DFT results

Formula  Space group  System  Method  Remark  Result  measured
trigonal Ga3Al2InN6  P31m, no. 157  -  PET-OMat-S (machine-learned potential)  -  atomic volume 12.0 A^3/atom  -
monoclinic Sn6SSe5  C2/m, no. 12  -  GGA-PBE  -  enthalpy of formation -0.43 eV/atom  -
monoclinic SnMgGe2N4  Cm, no. 8  (001) in-plane biaxial strain of +2.4%  HSE06@PBE  -  calculated Eg^dir 2.504 eV  -
monoclinic ZrHf3O8  P2/m, no. 10  -  MACE-MPA-0 (machine-learned potential)  -  atomic volume 12.9 A^3/atom  -
orthorhombic Hf2WTiO8  Cmmm, no. 65  -  GGA-PBE  doubtful: it includes the strain energy of another functional's geometry  enthalpy of formation -2.80 eV/atom  -
tetragonal CdSn2ZnO4  P4mm, no. 99  -  r2SCAN+rVV10  -  calculated Eg^dir 1.349 eV  -
trigonal HfWNbC3  P3m1, no. 156  -  GGA-PBE  -  enthalpy of formation -0.51 eV/atom  -
CoRhPt2Cu2  Pmm2  -  GGA-PBE  -  total magnetic moment per atom 0.50 μ_B/atom  -
In2PSb  P3m1  +1.5% uniaxial strain along [0001]  SevenNet-l3i5 (machine-learned potential)  -  atomic volume 31.9 A^3/atom  -
NbSSe  -  isolated sheet, +3% in-plane biaxial strain  PET-OMat-S (machine-learned potential)  without LO-TO splitting  highest-frequency Γ mode without LO–TO splitting 324 cm-1  -
PtPdGeSi  Pmc21  -  r²SCAN  -  atomic volume 15.6 A^3/atom  -
tetragonal KLaSn2Se6  P4/mmm, no. 123  -  PET-OMat-S (machine-learned potential)  -  incompressibility 43 GPa  -
SrTaSbO6  F-43m  -  GGA-PBEsol  -  me* 0.37 m_e  -
trigonal Sn4S7Se  P3m1, no. 156  under uniaxial strain of +4.5% in the [0001] direction  PBEsol+D3(BJ)  -  me* 0.37 m_e  -
trigonal AuInS2  P3m1, no. 156  -  PET-MAD-S 1.6 (machine-learned potential)  without LO-TO splitting  highest-frequency Γ mode without LO–TO splitting 308 cm-1  -
orthorhombic InS  Pnnm, no. 58  (100) in-plane biaxial strain of +3.6%  GGA-PBE  -  softest optical mode frequency at q = 0 (negative if unstable) 42.92 cm-1  -
tetragonal Ba2BiTaO6  P4/mmm, no. 123  at 16 gigapascals  TPSS  -  calculated bandgap energy 0.00 eV  Ba2BiTaO6 (R-3): band gap 3.2 eV (film, 40 nm, optical absorption)
tetragonal Cs2LiInCl4  P4mm, no. 99  -  GGA-PBEsol  -  enthalpy of formation -1.66 eV/atom  -
Sr2AlBiO6  Fm-3m  on the lattice of Sr2AlTaO6  GGA-PBE  -  softest optical mode frequency at q = 0 (negative if unstable) -171.2 cm-1  -
trigonal SnZnO2  P3m1, no. 156  -  GGA-PBEsol  without LO-TO splitting  highest-frequency Γ mode without LO–TO splitting 473 cm-1  -
In3NPAs  P3m1  -  LDA  without LO-TO splitting  highest-frequency Γ mode without LO–TO splitting 500 cm-1  -
cubic Ag2Pb  Fm-3m, no. 225  -  PET-MAD-S 1.6 (machine-learned potential)  -  enthalpy of formation 0.33 eV/atom  -
tetragonal CuAl3  P4/mmm, no. 123  -  GGA-PBEsol  -  enthalpy of formation -0.10 eV/atom  -
orthorhombic BaSrTiSnO6  Pmmm, no. 47  (100) in-plane biaxial strain of +2.4%  LDA  -  largest Sr–ligand distance in the first coordination shell 2.890 Å; strain along the (100) plane normal -1.392 %  -